Computed values

BLYP+U gives F5KTi [Immm] (on the lattice of KZrF5) (remark: without LO-TO splitting) a highest zone-center phonon of 610 cm-1.
PET-MAD-S 1.6 (machine-learned potential) predicts that O6Sn2Zr [P-31m] has a bulk modulus of 196 GPa.
PBEsol gives Ru3TaTi2 [P4/mmm] a volume of 14.6 Å³/atom.
LDA predicts that Bi3In5SnTe [P1] (remark: doubtful: it includes the strain energy of another functional's geometry) has a formation energy of -0.03 eV/atom.
r2SCAN gives LaYPdGa [Amm2] a density of 6.667 g/cm³, a mean distance to the nearest neighbour of 2.790 Å, a lattice constant a of 4.496 Å, a lattice constant b of 4.377 Å, a lattice constant c of 10.22 Å and a mean distance from the Ga site to its 9 nearest neighbours of 3.043 Å.
r2SCAN+D3(BJ) gives La5O9Y [P31m] a volume of 15.8 Å³/atom.
r2SCAN predicts that Br6Ge2Pb [C2/m] (remark: doubtful: two programs disagree under PBEsol) has a lattice constant b of 8.742 Å and a lattice constant c of 6.850 Å.
r2SCAN gives CaCu2GeTe4 [I-42m] (-1.6% biaxial strain in the (100) plane) a computed smallest direct gap of 1.002 eV.
vdW-DF2 gives Bi2Ni [C2/m] a density of states within about 0.2 eV of the Fermi level of 0.479 states/eV per atom.
In the lab, TiAl (P4/mmm) shows a formation enthalpy of -80.2 kJ/mol. LDA predicts that TiAl (titanium aluminide) [P21/m] (remark: doubtful: it includes the strain energy of another functional's geometry) has a formation energy of -0.37 eV/atom.
r2SCAN gives S2Sc3Te2 [C2/m] a formation energy of -1.82 eV/atom.
SevenNet-0 (machine-learned potential) predicts that Sn3Si7 [I-4m2] (-1% biaxial strain in the (001) plane) (remark: doubtful: it relaxed to a cell whose proportions differ from the given one's by over 8%) has a volume of 23.8 Å³/atom.
PBEsol gives ClMgPSr [P3m1] an elastic constant C13 of 27.51 GPa, an elastic constant C33 of 74.65 GPa, an elastic constant C44 of 14.52 GPa, a Poisson's ratio (Hill average) of 0.294, a longitudinal speed of sound in a polycrystal of 5.113 km/s and a transverse speed of sound in a polycrystal of 2.763 km/s.
HSE06 predicts that GeSn4Te5 [I4] has a computed band gap of 0.69 eV.
PBEsol gives AgH6InRu [P312] (on the lattice of KInRuH6) (remark: doubtful: a control may not isolate what it is meant to, or may not be quite as described) a lowest optical phonon at the zone centre (negative if imaginary) of -255.2 cm⁻¹.
HSE06 gives CaB2SnO6 [R-3c] (remark: without LO-TO splitting) a highest zone-center phonon of 1274 cm-1.
PBEsol predicts that Co3Rh2Ta3 [Amm2] has a formation energy of -0.30 eV/atom.
r2SCAN gives MgAg2SnS4 [P-42m] (-3% biaxial strain in the (001) plane) a computed smallest direct gap of 0.993 eV.
PET-OMat-S (machine-learned potential) predicts that MgNaP [P4/nmm] has a volume of 21.6 Å³/atom.
PBEsol gives Cd4HgSeTe4 [I-4m2] a bulk modulus of 43 GPa.
In experiments on unstrained Nb (Im-3m), the volume is 17.98 Å³/atom (diffraction). GFN1-xTB (tight binding) gives bcc niobium metal (+1% biaxial strain in the (001) plane) a volume of 19.2 Å³/atom.
As measured, unstrained Ta (Im-3m) has a band gap of 0 eV (a metal, no gap). HSE06 predicts that Ta (tantalum metal) [Im-3m] (+2.25% shear strain between [110] and [001]) has a computed band gap of 0.00 eV.
Stillinger-Weber (force field) predicts that Cd4STe4Zn [R3m] (-1.5% biaxial strain in the (11-20) plane) has a lowest optical phonon at the zone centre (negative if imaginary) of 32.04 cm⁻¹.
PBEsol predicts that AlAsSZn [R3m] (+2% biaxial strain in the (10-10) plane) has an energy relative to the unstrained cell of 7.117 meV/atom and a mean in-plane stress, positive in tension of 2.658 GPa.